Q: What does PET-OMat-S (machine-learned potential) give for TiV2MoO6 [R3] (+1.2% biaxial strain in the (11-20) plane)?
A: The lowest zone-centre optic mode frequency (negative when imaginary) is 186.7 cm-1.

Task: estimate the PBEsol result for CdZn2S3 [P3m1].
Answer: lowest zone-centre optic mode frequency (negative when imaginary) 47.15 cm-1, Tr(κL)/3 at 300 K 10.46 W/m·K, in-plane (⊥ c) lattice thermal conductivity at 300 K 10.90 W/m·K, lattice thermal conductivity κL along c at 300 K 9.581 W/m·K and mean phonon thermal conductivity κph at 300 K, excluding phonon-isotope scattering 11.04 W/m·K

Q: What does HSE06 give for NiAs-type SnCu (+1% biaxial strain in the (0001) plane)?
A: The lowest zone-centre optic mode frequency (negative when imaginary) is 97.32 cm-1.

Task: estimate the PBEsol result for Al3As2Sb [Pmn21].
Answer: lowest zone-centre optic mode frequency (negative when imaginary) 52.41 cm-1

Task: estimate the PBEsol result for Cs2CuInCl6 [Fm-3m].
Answer: lowest zone-centre optic mode frequency (negative when imaginary) 52.99 cm-1

Q: What does PBEsol give for ordered In0.5Al0.5As0.5Sb0.5 [Pmm2] (+1.2% uniaxial strain along [010])?
A: The lowest zone-centre optic mode frequency (negative when imaginary) is 32.46 cm-1.

Q: What does HSE06 give for ordered Cu2HgSi0.5Ge0.5S4 [Pm]?
A: The lowest zone-centre optic mode frequency (negative when imaginary) is 36.06 cm-1.

Q: What does PBEsol give for beta-Si3N4 [P6_3/m] (+1.5% biaxial strain in the (0001) plane)?
A: The lowest zone-centre optic mode frequency (negative when imaginary) is 182.9 cm-1, the Tr(κL)/3 at 300 K is 167.4 W/m·K, the in-plane (⊥ c) lattice thermal conductivity at 300 K is 119.0 W/m·K, the lattice thermal conductivity κL along c at 300 K is 264.1 W/m·K and the mean phonon thermal conductivity κph at 300 K, excluding phonon-isotope scattering is 175.0 W/m·K.
In the lab, unstrained Si3N4 (P63/m) shows a thermal conductivity of 20 W/(m K) (ceramic, 298 K, hot-pressed 1900 °C, 4 wt% Y2O3 additive) and a thermal conductivity of 69 W/(m K) (in the basal plane, 300 K). In the lab, unstrained Si3N4 (β, P63/m) shows a thermal conductivity of 180 W/(m K) (along c, individual grain in sintered ceramic, thermoreflectance microscopy).

Q: What does EAM (force field) give for CoPd2Ni [P4/mmm]?
A: The lowest zone-centre optic mode frequency (negative when imaginary) is 138.7 cm-1.

Task: estimate the PBEsol result for PtNiCuAl3 [P4mm].
Answer: lowest zone-centre optic mode frequency (negative when imaginary) 88.84 cm-1, phonon resistivity ρph perpendicular to c at T = 300 K 11.24 μΩ cm, phonon contribution to the c-axis resistivity at 300 K 17.42 μΩ cm, e-ph coupling constant 0.501 and electron mean free path at 300 K 12.23 nm

Task: estimate the MACE-MPA-0 (machine-learned potential) result for Co2NiGe2 [R3m].
Answer: lowest zone-centre optic mode frequency (negative when imaginary) 116.4 cm-1

Q: What does MACE-MPA-0 (machine-learned potential) give for TiMnRhSn [F-43m] (on the lattice of TiMnCoSn)?
A: The lowest zone-centre optic mode frequency (negative when imaginary) is 209.3 cm-1.

Task: estimate the r2SCAN result for Ti2RhPtGa2 [P-6m2] (+0.8% biaxial strain in the (0001) plane).
Answer: lowest zone-centre optic mode frequency (negative when imaginary) 52.44 cm-1

Task: estimate the PBEsol result for ordered TaNbGe0.5Si0.5 [P4mm] (on the lattice of Ta2Zr2GeSi).
Answer: lowest zone-centre optic mode frequency (negative when imaginary) 69.15 cm-1

Task: estimate the r2SCAN result for Sn3Si4 [R-3m].
Answer: lowest zone-centre optic mode frequency (negative when imaginary) 34.07 cm-1, Tr(κL)/3 at 300 K 39.83 W/m·K, in-plane (⊥ c) lattice thermal conductivity at 300 K 45.46 W/m·K, lattice thermal conductivity κL along c at 300 K 28.55 W/m·K and mean phonon thermal conductivity κph at 300 K, excluding phonon-isotope scattering 45.68 W/m·K

Q: What does PBEsol give for Cu3TaS2Te2 [Cmm2] (-1.5% uniaxial strain along [010])?
A: The lowest zone-centre optic mode frequency (negative when imaginary) is 68.03 cm-1, the ε∞ (isotropic average) is 8.455 and the long-wavelength index of refraction (isotropic average) is 2.908.

Q: What does HSE06 give for TaAlB4 [P6/mmm]?
A: The lowest zone-centre optic mode frequency (negative when imaginary) is 153.7 cm-1.

Q: What does r2SCAN give for SrPdP [I41md] (-0.5% uniaxial strain along [100])?
A: The lowest zone-centre optic mode frequency (negative when imaginary) is 101.5 cm-1.

Q: What does r2SCAN give for cubic CsCdCl3?
A: The lowest zone-centre optic mode frequency (negative when imaginary) is 53.35 cm-1.

Q: What does PBEsol give for ScCdAg2 [P4mm]?
A: The lowest zone-centre optic mode frequency (negative when imaginary) is 103.2 cm-1, the phonon resistivity ρph perpendicular to c at T = 300 K is 21.56 μΩ cm, the phonon contribution to the c-axis resistivity at 300 K is 21.27 μΩ cm, the e-ph coupling constant is 0.377 and the electron mean free path at 300 K is 5.947 nm.

Q: What does PBEsol give for ordered PbS0.8Se0.2 [R3m] (on the lattice of Hg5S4Se)?
A: The lowest zone-centre optic mode frequency (negative when imaginary) is -56.98 cm-1.

Q: What does PET-MAD-S 1.6 (machine-learned potential) give for AgSn2Te3 [Immm] (+2% uniaxial strain along [010])?
A: The lowest zone-centre optic mode frequency (negative when imaginary) is -35.56 cm-1.

Q: What does PBEsol give for Cd4Hg2S3TeSe2 [Cm] (-1.2% biaxial strain in the (001) plane)?
A: The lowest zone-centre optic mode frequency (negative when imaginary) is 22.53 cm-1.

Q: What does r²SCAN+D3(BJ) give for TiPt2S3Se3 [P3m1]?
A: The lowest zone-centre optic mode frequency (negative when imaginary) is 25.34 cm-1.